{"compound": "Lu6O3N2", "space_group": "C2/m", "system": "-0.75% equibiaxial strain in (100)", "method": "PET-MAD-S 1.6 (machine-learned potential)", "average volume per atom [Å³ per atom]": 14.4}
{"compound": "ZrNb2Ti3Ge2Si", "space_group": "Amm2", "method": "r2SCAN", "average volume per atom [Å³ per atom]": 16.8}
{"compound": "Ti3HfC3", "space_group": "Cmcm", "method": "PBEsol", "average volume per atom [Å³ per atom]": 11.8}
{"compound": "Rh4NiAg5", "space_group": "P3m1", "method": "r2SCAN", "average volume per atom [Å³ per atom]": 15.2}
{"compound": "CH3GeNO", "space_group": "Pnma", "system": "at a pressure of 6 GPa", "method": "rVV10", "average volume per atom [Å³ per atom]": 9.8}
{"compound": "ICl3", "space_group": "P-1", "lab value": "volume = 29.24 Å³/atom (123 K, diffraction)", "method": "r2SCAN+D3(BJ)", "average volume per atom [Å³ per atom]": 29.8}
{"compound": "ScZr2NbC4", "space_group": "Imma", "method": "r2SCAN", "average volume per atom [Å³ per atom]": 12.4}
{"compound": "Ir8Ni3", "space_group": "C2/m", "system": "-0.75% strain applied along the [001] axis", "method": "r2SCAN", "average volume per atom [Å³ per atom]": 13.3}
{"compound": "CsNa2VSe4", "space_group": "I-42m", "method": "LDA", "average volume per atom [Å³ per atom]": 29.1}
{"compound": "In2AlPAs2", "space_group": "Pm", "system": "+1% uniaxial strain along [001]", "method": "PBEsol", "average volume per atom [Å³ per atom]": 25.6}
{"compound": "Rh2CoAl4", "space_group": "P4/mmm", "method": "WC", "average volume per atom [Å³ per atom]": 14.2}
{"compound": "arsenic(III) oxide (As2O3)", "space_group": "R3m", "lab value": "As2O3 (P21/c): volume = 15.30 Å³/atom (diffraction)", "method": "r2SCAN+rVV10", "average volume per atom [Å³ per atom]": 17.8}
{"compound": "Nb8Fe", "space_group": "Fmmm", "system": "at a pressure of 8 GPa", "method": "MACE-MPA-0 (machine-learned potential)", "average volume per atom [Å³ per atom]": 16.8}
{"compound": "Sc5Ag4Zn", "space_group": "P4/mmm", "method": "r2SCAN-L", "average volume per atom [Å³ per atom]": 19.7}
{"compound": "Ba5Sb2OSe", "space_group": "P4/mmm", "method": "r2SCAN", "average volume per atom [Å³ per atom]": 37.3}
{"compound": "PbSiCl6", "space_group": "Fm-3m", "method": "HSE06", "average volume per atom [Å³ per atom]": 32.9}